Calculated properties

hybrid DFT (HSE06) gives orthorhombic iron(II) sulfate [Cmcm, no. 63] (with the lattice vectors of FeSeO4) a largest spin moment on one atom of 3.634 μB. In experiments on unstrained FeSO4 (orthorhombic, Cmcm), the ordered moment is 4.1 μB (for Fe, 4.2 K).
DFT (r2SCAN) predicts that orthorhombic MnNi [Amm2, no. 38] (+1% uniaxial deformation along [010]) has a largest spin moment on one atom of 3.276 μB.
PBE+U gives monoclinic LiCrSi2O6 [C2/c, no. 15] (FM) a largest spin moment on one atom of 2.972 μB. Experimentally, LiCrSi2O6 (P21/c) has an ordered moment of 2.06 μB (for Cr, by neutron diffraction).
DFT (r2SCAN) predicts that cubic EuBaHfTiO6 [F-43m, no. 216] has a largest spin moment on one atom of 6.511 μB.
PBE+U predicts that monoclinic BiFeTa2O8 [Cm, no. 8] (+2% uniaxial deformation along [010]) has a largest spin moment on one atom of 4.224 μB.
DFT-PBE gives orthorhombic Ca3Mn2Ga2 [Pbcm, no. 57] a largest spin moment on one atom of 3.390 μB.
DFT (r2SCAN) gives triclinic CoZnTi2O6 [P1, no. 1] a largest spin moment on one atom of 2.670 μB.
DFT (r2SCAN) predicts that monoclinic TiVO4 [P2_1/c, no. 14] (biaxially strained by +1% in the (001) plane) has a largest spin moment on one atom of 0.986 μB.
DFT (r2SCAN) gives CrNi2P2O8 [P21/c] a largest spin moment on one atom of 3.720 μB.
PBE+U gives K2B2VO6 [R-3m] a largest spin moment on one atom of 1.050 μB.
DFT (LDA) gives rhombohedral BaCo2AsPO8 [R3, no. 146] (biaxially strained by -2% in the (0001) plane) a largest spin moment on one atom of 2.545 μB.
DFT (LDA) gives Ba2TiRuO6 [P4/mmm] (+1.5% biaxial strain in the (100) plane) (remark: doubtful) a largest spin moment on one atom of 0.000 μB.
PBE+U predicts that monoclinic Cs3RbCo2O5 [C2/c, no. 15] has a largest spin moment on one atom of 2.880 μB.
DFT-PBEsol gives monoclinic MnFeB8 [P2/m, no. 10] a largest spin moment on one atom of 0.528 μB.
DFT-PBE predicts that TiBiLa2O6 [R3] has a largest spin moment on one atom of 0.334 μB.
PBE+U predicts that tetragonal Fe3TlO4 [I4/m, no. 87] has a largest spin moment on one atom of 3.760 μB.
hybrid DFT (HSE06) predicts that Sr2VSnS6 [P-3m1] (at 6 GPa) has a largest spin moment on one atom of 1.048 μB.
RPBE predicts that CsVBr3 [P63/mmc] (+4.5% biaxial strain in the (10-10) plane) (remark: not the ground state) has a largest spin moment on one atom of 2.511 μB. Experimentally, unstrained CsVBr3 (CsNiCl3 type, P63/mmc) has an ordered moment of 1.8 μB (for V, extrapolated to 0 K, neutron diffraction).
DFT-PBE predicts that tetragonal Ni12Ga3Sn [P4/mmm, no. 123] has a largest spin moment on one atom of 0.300 μB.
PBE+U predicts that CoB2O4F [P32] has a largest spin moment on one atom of 1.950 μB.
PW91 predicts that orthorhombic WTi3O8 [C222, no. 21] has a largest spin moment on one atom of 0.391 μB.
DFT-PBE gives rhombohedral ordered MnZr0.5Ti0.5O3 [R3, no. 146] (biaxially strained by +0.75% in the (0001) plane) a largest spin moment on one atom of 4.699 μB.
DFT-PBE gives orthorhombic HfVTi2O8 [Cmmm, no. 65] (with the lattice vectors of HfNbTi2O8) a largest spin moment on one atom of 0.900 μB.
PBE+U predicts that triclinic La5NiSb3O16 [P-1, no. 2] has a largest spin moment on one atom of 1.790 μB.
DFT-PBE predicts that monoclinic ordered CsNiCl1.5I1.5 [Cm, no. 8] (+1% uniaxial deformation along [001]) has a largest spin moment on one atom of 1.365 μB, an energy relative to the unstrained cell of 0.288 meV/atom and a uniaxial stress, positive in tension of 0.311 GPa.
DFT (r2SCAN) gives monoclinic KLiMnO2 [C2/m, no. 12] a largest spin moment on one atom of 4.300 μB.
LDA+U predicts that CuSiO3 [R32] has a largest spin moment on one atom of 0.561 μB.
DFT-PBEsol gives orthorhombic iron(III) niobate [Cmmm, no. 65] (↑↓↑↓ spin stacking of (010) planes) a largest spin moment on one atom of 3.874 μB and an energy relative to the ferromagnetic start of -28.62 meV per Fe atom.
r2SCAN0 gives monoclinic manganese chloride [C2/m, no. 12] a largest spin moment on one atom of 4.595 μB.
DFT-PBE predicts that tetragonal Hf2NbVGa12 [P4mm, no. 99] has a largest spin moment on one atom of 1.240 μB.
DFT-PBE gives trigonal NbW3CrN5 [P3m1, no. 156] (biaxially strained by -1.5% in the (0001) plane) (remark: doubtful) a largest spin moment on one atom of 0.572 μB.
DFT-PBE predicts that rhombohedral Fe2Co4InGe [R-3m, no. 166] has a largest spin moment on one atom of 2.883 μB.